Simulation summary

We ran DFT-HSE06 on a 2D sheet of trigonal nickel rhenium oxide (NiRe2O8) (space group P-3m1) (2-layer-thick film) and found that its net spin moment is 0.18 μB/atom.
When VCrCl4I2 (space group C2/m) is calculated with DFT (LDA) (remark: not the ground state), the net spin moment is 0.50 μB/atom.
We ran DFT-HSE06 on a (010) slab of monoclinic potassium manganese chloride (KMnCl3) (space group P21/m) (7.8 Å slab) (remark: not the ground state) and found that its net spin moment is 1.00 μB/atom.
When the (100) surface of Sc2Cr2CSi2 (space group C2/m) (4.2 Å film) is calculated with DFT-r2SCAN (remark: doubtful: the cell isn't fully relaxed), the net spin moment is 1.23 μB/atom.
When a (100) slab of monoclinic Fe2Co3Ni2 intermetallic (space group C2/m) (11.5 Å slab) is calculated with DFT-r2SCAN, the net spin moment is 1.83 μB/atom.
When a (110) thin film of La4Sc intermetallic (thickness ≈ 8 Å, indexed as {100} in the underlying cubic cell, Gd substituted for the outermost La) is calculated with DFT-PBEsol, the net spin moment is 4.20 μB/atom.
When a (010) slab of orthorhombic FeNi5 intermetallic (space group Cmmm) (20.8 Å slab) is calculated with DFT-r2SCAN, the net spin moment is 1.07 μB/atom.
We ran HSEsol on ThCr2Si2-type TbFe2Ge2 (space group I4/mmm) (remark: doubtful: the run may have ended in a false, metastable or unconverged electronic or spin state) and found that its net spin moment is 2.26 μB/atom. When it is measured, the saturation moment per atom is 1.7 μB (in a saturating field, along c, 2 K, SQUID magnetisation at 70 kOe).